crystal & space group & system & functional & remark & ΔH$_f$ [eV atom⁻¹] & experimental value \\
\hline
ordered InSe$_{0.75}$S$_{0.25}$ & Cm & two-dimensional (2D) nanosheet, layer count 1 & r2SCAN+D4 & doubtful: it includes the strain energy of another functional's geometry & -0.64 & - \\
Ti3Te4 & C2/m & - & GGA-PBE & - & -0.72 & - \\
Ca$_2$GaSn & Amm2 & - & GGA-PBE & doubtful: it includes the strain energy of another functional's geometry & -0.58 & - \\
B27 titanium monosilicide & - & - & r²SCAN & doubtful: it includes the strain energy of another functional's geometry & -0.80 & formation enthalpy -145 kJ/mol (direct reaction calorimetry) \\
ordered SbCl$_{1.5}$I$_{1.5}$ & P31m & two-dimensional (2D) nanosheet, layer count 1 & rSCAN & doubtful: it includes the strain energy of another functional's geometry & -0.73 & - \\
phenacite-type trigermanium tetranitride & - & - & PBE+D3 & doubtful: it includes the strain energy of another functional's geometry & -0.04 & Ge3N4 (phase not stated): formation enthalpy -63 kJ/mol \\
GeSc$_2$Se$_2$Te$_2$ & Imm2 & - & PW91 & doubtful: it includes the strain energy of another functional's geometry & -0.97 & - \\
FeCo$_4$ & C2/m & - & GGA-PBEsol & - & 0.03 & - \\
CoCuAl$_2$ & Pmc2$_1$ & - & SevenNet-0 (machine-learned potential) & - & -0.40 & - \\
InGaSe2 & Cm & sheet, 1 layer & r²SCAN & doubtful: it includes the strain energy of another functional's geometry & -0.65 & - \\
Y$_4$TaSbNb$_2$O$_{16}$ & C2 & - & GGA-PBE & doubtful: it includes the strain energy of another functional's geometry & -2.95 & - \\
Sn$_3$PbS$_2$Se$_2$ & - & two-dimensional (2D) nanosheet & rSCAN & doubtful: it includes the strain energy of another functional's geometry & -0.43 & - \\
Mg$_3$ScAg$_4$ & Im$\bar{3}$m & - & revTPSS & doubtful: it includes the strain energy of another functional's geometry & -0.17 & - \\
ordered Ta$_{0.5}$Nb$_{0.5}$N & Amm2 & - & GGA-PBE & - & -1.15 & - \\
Cr$_2$TaNbSe$_8$ & Pm & - & rev-vdW-DF2 & - & -0.63 & - \\
2H-tantalum disulphide & - & two-dimensional (2D) nanosheet, layer count 1 & MACE-MPA-0 (machine-learned potential) & doubtful: it includes the strain energy of another functional's geometry & -1.05 & - \\